DFT results

crystal & space group & system & functional & volume [A^3/atom] & experiment \\
\hline
tetragonal O6 Ru1 Sn1 Sr2 & #87 & - & PBEsol & 13 & - \\
orthorhombic K2 Mn1 O6 Si2 & #20 & - & PBE+U & 16 & - \\
rhombohedral Au1 Co1 Li2 Mg4 & #166 & uniaxial [0001] strain of -2.4% & PBEsol & 16 & - \\
tetragonal SrS$_{2}$ (strontium disulfide) & #140 & - & SevenNet-0 (machine-learned potential) & 24 & - \\
tetragonal Al1 Ni1 Ru1 Ti1 & #99 & - & r2SCAN & 13 & - \\
MoCrC2 & P63/mmc & -1% biaxial strain in the (0001) plane & PBEsol & 9 & - \\
rhombohedral Sb1 Si1 Sr1 & #146 & - & AM05 & 29 & - \\
monoclinic Co7 Cu1 Ta4 & #12 & - & EAM (force field) & 13 & - \\
In6GaP5As2 & I4mm & +1.6% biaxial strain in the (001) plane & PET-OMat-S (machine-learned potential) & 22 & - \\
orthorhombic Ca1 O6 Pb1 Zr2 & #38 & - & SevenNet-0 (machine-learned potential) & 15 & - \\
tetragonal Ge1 Li2 Pb1 Se4 & #82 & - & PBEsol & 27 & - \\
AlB2-type calcium disilicide & - & - & PET-OMAD-S (machine-learned potential) & 20 & CaSi2 (P-3m1): volume 22.25 Å³/atom (diffraction) \\